crystal & symmetry & system & expt. & functional & remark & result \\
\hline
SiGe₂N₄ & #1 & substitutional indium impurity at the germanium site (site 6 of 8), substituted fraction x = 1/8 & - & PBEsol & - & net spin moment of the cell 1 μB; largest spin moment on one atom 0.068 μB \\
InBi(100) surface & #129 & 12.2-Å-thick slab & - & PBE & doubtful: it includes the strain energy of another functional's geometry & surface energy 0.4 J/m2 \\
MnRhP₄ & #10 & - & - & PBE+rVV10L & - & density of states within about 0.2 eV of the Fermi level 0.292 states/eV per atom; spin polarisation near the Fermi level -34.91 %; largest spin moment on one atom 0.172 μB \\
2H-WTe2 & P63/mmc & sheet, 1 layer & - & LDA & - & electron affinity 3.7 eV \\
Sn₂Ge₂S₄TeSe₃ & - & 2D form & - & revPBE+D3 & doubtful: it includes the strain energy of another functional's geometry & energy of mixing from SnGeS2Se2 and SnGeS2Te2 as such sheets 14.56 meV/atom \\
KInS₂(110) surface & #122 & 5.1-Å-thick slab & - & HSE06@PBE & - & electron affinity 2.1 eV \\
ZrTiSiGe & P21/m & (010) surface, 5.6 Å film & - & PBEsol & - & surface energy 1.9 J/m2 \\
Co₃NiCu₂(100) surface & #12 & 8.3-Å-thick slab & - & PBEsol & - & work function 5.1 eV \\
SrAg2 & Imma & (110) surface, 10.3 Å film & - & RPBE & - & calculated band gap 0.0 eV \\
ordered SiAs₀.₅P₀.₅ & - & neutral antisite phosphorus on the arsenic sublattice (site 2 of 3) in a sheet, 36-atom supercell, elemental reference states & - & LDA & doubtful: it includes the strain energy of another functional's geometry & formation energy -0.2 eV \\
NiS(001) surface & #225 & 18.6-Å-thick slab & - & PBE & doubtful: it includes the strain energy of another functional's geometry & surface energy -0.1 J/m2 \\
TiNb3C2N2 & P3m1 & - & - & PBE & - & density of states within about 0.4 eV of the Fermi level 0.528 states/eV per atom \\
Ge₃SSeTe & #8 & - & - & MACE-MPA-0 (machine-learned potential) & - & volume 25 Å³/atom \\
AlTaO₄ & #36 & - & AlTaO4 (C2/m): volume = 11.73 Å³/atom (diffraction) & PBE & - & volume 12 Å³/atom \\
TiSnSe2Te2 & Pm & sheet, 2 layers & - & LDA & - & density of states within about 0.2 eV of the Fermi level 0.299 states/eV per atom \\
Ti₂Pt₂GeSi & #160 & neutral missing silicon atom, 24-atom supercell, elemental reference states & - & r²SCAN & - & formation energy 4.2 eV \\
molybdenite (MoS₂) & #194 & neutral missing sulfur atom, (0001) biaxial strain ε = +0.75%, 24-atom cell, Mo-rich limit & - & PBE+D3(BJ) & - & formation energy 1.9 eV \\
Ta3MoO6 & R3 & - & - & PET-OMat-S (machine-learned potential) & - & elastic constant C11 221.7 GPa; elastic constant C12 224.7 GPa; elastic constant C13 192.4 GPa; elastic constant C33 329.7 GPa; elastic constant C44 127.8 GPa; highest zone-centre vibration of the computed cell 590.5 cm⁻¹ \\
Pb5S4Te & C2/m & - & - & PBE & - & calculated band gap 0.6 eV \\
Bi₂Te₂Se & - & 2D form, -1% in-plane biaxial strain & - & PBEsol & - & electron affinity 4.4 eV \\
In₃Al₂GaSe₆ & - & 2D form & - & PBE+rVV10L & - & calculated band gap 2.0 eV \\
Li₃AlGa₂O₆ & #12 & - & - & PBEsol & - & hole mass (harmonic mean over directions) 1.624 m_e; energy of mixing from LiAlO2 and LiGaO2 in the R-3m structure 7.114 meV/atom \\
Al2Cu & - & (100) film, about 9 Å thick, with Ir for the outermost Al & - & PW91 & - & work function 4.9 eV \\
PbSn4Se5 & I4/mmm & - & - & PET-OMAD-S (machine-learned potential) & - & elastic constant C44 9.44 GPa; Poisson's ratio (Hill average) 0.308; longitudinal speed of sound in a polycrystal 3.442 km/s; transverse speed of sound in a polycrystal 1.812 km/s; elastic Debye temperature 201.7 K \\